{"formula": "TlSe-type In0.5Ga0.5Se", "sg": "I4/mcm, tetragonal", "xc": "DFT-PBEsol", "density of states N(E) averaged over approximately EF ± 0.2 eV [states/eV per atom]": 0.103}
{"formula": "Pb2CdS3", "sg": "Cmcm, orthorhombic", "case": "(001) slab, 8.7 Å thick layer", "xc": "r²SCAN+SOC", "electron affinity (EA) [eV]": 3.87}
{"formula": "CaFeO2Cl", "sg": "C2/m", "case": "(100) surface, 18.7 Å film", "xc": "DFT-PBEsol", "remark": "not the ground state", "electron work function [eV]": 4.90}
{"formula": "Al6PAs5", "sg": "P-4m2, tetragonal", "case": "neutral arsenic-on-aluminum antisite defect (site 2 of 3), 48-atom supercell, elemental reference states", "xc": "DFT (r2SCAN)", "E_form [eV]": 2.73}
{"formula": "Ag2CdSnSe4", "sg": "Pm, monoclinic", "case": "neutral cadmium-on-tin antisite defect, 32-atom supercell, elemental reference states", "xc": "DFT-PBEsol", "E_form [eV]": 0.10}
{"formula": "KCuTe", "sg": "P63/mmc", "case": "Pb substituting for Cu, 1 in 8", "xc": "DFT (r2SCAN)", "remark": "doubtful: the moment doesn't fit the electron count, so bands are partly filled on this k-mesh", "total spin magnetic moment of the cell [Bohr magnetons]": 0.667, "largest local spin magnetic moment μ_spin [Bohr magnetons]": 0.200}
{"formula": "Ag2HPS4", "sg": "P1, triclinic", "xc": "PET-OMat-S (machine-learned potential)", "E_f [eV per atom]": -0.19}
{"formula": "HfPtS4", "sg": "C2/m", "xc": "rev-vdW-DF2", "hole effective mass mh* harmonically averaged over directions [mₑ]": 0.660}
{"formula": "Bi2SSeCl2", "sg": "P3m1, trigonal", "case": "antimony at the bismuth position (next to 3 Cl and 3 Se), 1 in every 8 substituted", "xc": "rVV10", "computed largest energy gap near the Fermi level [eV]": 1.197, "computed energy gap between occupied and unoccupied states [eV]": 1.197}
{"formula": "Ge3C", "sg": "Imm2, orthorhombic", "xc": "GFN1-xTB (tight binding)", "computed VBM–CBM gap [eV]": 0.00}
{"formula": "InSiTe3", "sg": "C2/m, monoclinic", "xc": "TM", "remark": "doubtful: it includes the strain energy of another functional's geometry", "E_f [eV per atom]": -0.24}
{"formula": "ZrAuCu", "sg": "P-6m2, hexagonal", "case": "(11-20) slab, 8.9 Å thick layer", "xc": "hybrid DFT (HSE06)", "electron work function [eV]": 4.22}
{"formula": "Y7Ga3N2", "sg": "P2/m, monoclinic", "case": "aluminum at the gallium position (16-fold site), 1 in every 6 substituted", "xc": "DFT (r2SCAN)", "ΔE_sub [eV]": 0.36}
{"formula": "InBiO4", "sg": "P2/c, monoclinic", "xc": "hybrid DFT (HSE06)", "computed largest energy gap near the Fermi level [eV]": 1.372, "computed energy gap between occupied and unoccupied states [eV]": 1.131}
{"formula": "ordered Cd0.5Hg0.5Te", "sg": "I-42d, tetragonal", "case": "(110) slab, 6.9 Å thick layer", "xc": "EV93", "ionisation energy [eV]": 4.77}
{"formula": "Y2Ir3AuSi4", "sg": "C222", "case": "neutral Si vacancy (site 2 of 3), 40-atom cell", "xc": "TASK", "density of states N(E) averaged over approximately EF ± 0.4 eV [states/eV per atom]": 0.471}
{"formula": "BaCuSF", "sg": "P4/nmm, tetragonal", "case": "(100) slab, 16.1 Å thick layer", "xc": "DFT (r2SCAN)", "computed VBM–CBM gap [eV]": 1.75, "experimental value": "bulk BaCuSF (P4/nmm): optical gap 3.2 eV (at about 300 K)"}
{"formula": "HfZr2Zn3", "sg": "P4/mmm", "case": "(110) surface, 4.6 Å film", "xc": "hybrid DFT (HSE06)", "remark": "doubtful: it includes the strain energy of another functional's geometry", "γ_surf [J/m2]": 1.92}
{"formula": "CrMnRh6", "sg": "P4/mmm, tetragonal", "case": "vanadium at the chromium position, 1 in every 4 substituted", "xc": "DFT-PBEsol", "a-axis lattice constant [angstrom]": 5.295, "c-axis length [angstrom]": 3.742, "avg. dopant–NN distance (12 neighbors) [angstrom]": 2.644, "volumetric strain based on volume per atom [%]": 0.244}
{"formula": "2H-NbS2", "sg": "P6_3/mmc, hexagonal", "case": "palladium at the niobium position, 1 in every 8 substituted", "xc": "vdW-DF-cx", "density of states N(E) averaged over approximately EF ± 0.4 eV [states/eV per atom]": 0.518}
{"formula": "MgAu2ZnAl", "sg": "P3m1, trigonal", "case": "neutral aluminum-on-magnesium antisite defect, 30-atom supercell, elemental reference states", "xc": "r²SCAN-L", "remark": "doubtful: it includes the strain energy of another functional's geometry", "E_form [eV]": 0.50}
{"formula": "Ti6CN", "sg": "P-31c", "case": "neutral N interstitial, 48-atom cell", "xc": "r²SCAN+rVV10", "density of states N(E) averaged over approximately EF ± 0.4 eV [states/eV per atom]": 0.810}
{"formula": "HfZrSn2S8", "sg": "C2/m", "case": "Cl substituting for S (next to 1 Hf, 1 Sn and 1 Zr), 1 in 32", "xc": "PET-OMat-S (machine-learned potential)", "ΔE_sub [eV]": -1.59}
{"formula": "parkerite-type Rh3Bi2Se2", "xc": "BLYP", "remark": "doubtful: it includes the strain energy of another functional's geometry", "E_f [eV per atom]": -0.18}
{"formula": "ordered In0.5Al0.5P0.25Sb0.75", "sg": "P1, triclinic", "case": "germanium at the antimony position (site 2 of 3), 1 in every 12 substituted", "xc": "PET-OMat-S (machine-learned potential)", "ΔE_sub [eV]": 0.57}
{"formula": "Ta4CoNiAl6", "sg": "P2/m", "xc": "EAM (force field)", "remark": "doubtful: it relaxed to a cell whose proportions differ from the given one's by over 8%", "mean atomic volume [Å³/atom]": 16.0}
{"formula": "Ca4N2ClI", "sg": "R-3m", "case": "(11-20) surface, 5.5 Å film", "xc": "PET-OMAD-S (machine-learned potential)", "γ_surf [J/m2]": 0.86}
{"formula": "LaPdGa2Si", "sg": "Imm2, orthorhombic", "case": "(100) slab, 8.4 Å thick layer", "xc": "PET-MAD-S 1.6 (machine-learned potential)", "γ_surf [J/m2]": 1.11}
{"formula": "Li", "case": "thin (0001)-oriented layer, ~15 Å thick, outermost Li replaced by Mg", "xc": "HSE12", "density of states N(E) averaged over approximately EF ± 0.2 eV [states/eV per atom]": 0.405}
{"formula": "Fe2NiGa", "sg": "P4/mmm, tetragonal", "xc": "DFT (r2SCAN)", "density of states N(E) averaged over approximately EF ± 0.4 eV [states/eV per atom]": 0.598, "spin polarization near the Fermi level [%]": -51.75, "largest local spin magnetic moment μ_spin [Bohr magnetons]": 2.662}
{"formula": "As2O3", "sg": "P2_1, monoclinic", "case": "two-dimensional crystal, layer count 1", "xc": "HSE06+D3", "mean nearest-neighbour distance [angstrom]": 1.781, "geometric thickness (center to center of the outermost atoms) [angstrom]": 2.117, "a-axis lattice constant [angstrom]": 4.624, "unit cell dimension b [angstrom]": 8.235}
{"formula": "La2Co2Si", "sg": "R-3m, rhombohedral", "case": "aluminum at the cobalt position, 1 in every 14 substituted", "xc": "DFT (LDA)", "density of states N(E) averaged over approximately EF ± 0.4 eV [states/eV per atom]": 1.062}